Computed values

crystal; symmetry; case; method; result; experimental value
tetragonal Ti2ZrSnO8; #82; -; DFT (PBEsol); electron band mass 1.16 m0; -
β-Sn3N4; -; (0001)-oriented surface, 6.9 Å film; DFT (PBEsol); valence band maximum below the vacuum level 5.3 eV; Sn3N4 (Fd-3m): ionisation energy = 5.9 eV (film)
delta-MoN; #186; neutral vacancy on the N sublattice (site 2 of 2), 32-atom cell, N-rich; DFT (PBEsol); energy of formation 2.0 eV; -
tetragonal LaSi2NbO8; #119; (100)-oriented surface, 6.9 Å film; HSEsol; calculated Eg 4.1 eV; -